According to a learned potential, at 300 K with vibrations, on a structure that the potential relaxed and DFT didn't, TcHoB2 (No. 62) has a volume at room temperature from a machine-learned potential including vibrational effects of 12.51 Å³/atom.
According to a learned potential, at 300 K with vibrations, on a structure that the potential relaxed and DFT didn't, Ir7Mg4Sb6 (No. 229) has a volume at room temperature from a machine-learned potential including vibrational effects of 18.09 Å³/atom.
According to a learned potential, at 300 K with vibrations, on a structure that the potential relaxed and DFT didn't, Li5Pt6P6 (Im-3m) has a volume at room temperature from a machine-learned potential including vibrational effects of 14.97 Å³/atom.
According to a learned potential, at 300 K with vibrations, on a structure that the potential relaxed and DFT didn't, Cu3Ge4As7 (No. 146) has a volume at room temperature from a machine-learned potential including vibrational effects of 21.48 Å³/atom.
At the a learned potential, at 300 K with vibrations, on a structure that the potential relaxed and DFT didn't level, In5PdPr (No. 123) shows a volume at room temperature from a machine-learned potential including vibrational effects of 23.54 Å³/atom.
At the a learned potential, at 300 K with vibrations, on a structure that the potential relaxed and DFT didn't level, Ni2TbGe2 (No. 129) shows a volume at room temperature from a machine-learned potential including vibrational effects of 15.87 Å³/atom.
According to a learned potential, at 300 K with vibrations, on a structure that the potential relaxed and DFT didn't, RuMgB (No. 62) has a volume at room temperature from a machine-learned potential including vibrational effects of 12.10 Å³/atom.
According to a learned potential, at 300 K with vibrations, on a structure that the potential relaxed and DFT didn't, Al5Si5C6N4 (P3m1) has a volume at room temperature from a machine-learned potential including vibrational effects of 10.58 Å³/atom.
According to a learned potential, at 300 K with vibrations, on a structure that the potential relaxed and DFT didn't, Sc3Zr3OsSn2 (P-62m) has a volume at room temperature from a machine-learned potential including vibrational effects of 22.05 Å³/atom.
According to a learned potential, at 300 K with vibrations, on a structure that the potential relaxed and DFT didn't, Ni3Ga3Si4 (Im-3m) has a volume at room temperature from a machine-learned potential including vibrational effects of 13.68 Å³/atom.
According to a learned potential, at 300 K with vibrations, on a structure that the potential relaxed and DFT didn't, Au4BaSi (No. 191) has a volume at room temperature from a machine-learned potential including vibrational effects of 21.24 Å³/atom.
According to a learned potential, at 300 K with vibrations, on a structure that the potential relaxed and DFT didn't, NiMoP2 (No. 194) has a volume at room temperature from a machine-learned potential including vibrational effects of 13.38 Å³/atom.
According to a learned potential, at 300 K with vibrations, on a structure that the potential relaxed and DFT didn't, Zn2Ir3Ge (No. 164) has a volume at room temperature from a machine-learned potential including vibrational effects of 13.65 Å³/atom.
At the a learned potential, at 300 K with vibrations, on a structure that the potential relaxed and DFT didn't level, AlRuY2 (No. 225) shows a volume at room temperature from a machine-learned potential including vibrational effects of 21.42 Å³/atom.
At the a learned potential, at 300 K with vibrations, on a structure that the potential relaxed and DFT didn't level, In4Te3 (No. 220) shows a volume at room temperature from a machine-learned potential including vibrational effects of 30.16 Å³/atom. Experiment gives In4Te3 (Pnnm) a volume of 31.62 Å³/atom (diffraction).
At the a learned potential, at 300 K with vibrations, on a structure that the potential relaxed and DFT didn't level, Pd6Li5P6 (No. 229) shows a volume at room temperature from a machine-learned potential including vibrational effects of 15.07 Å³/atom.
According to a learned potential, at 300 K with vibrations, on a structure that the potential relaxed and DFT didn't, Bi3IrZr5 (No. 193) has a volume at room temperature from a machine-learned potential including vibrational effects of 22.01 Å³/atom.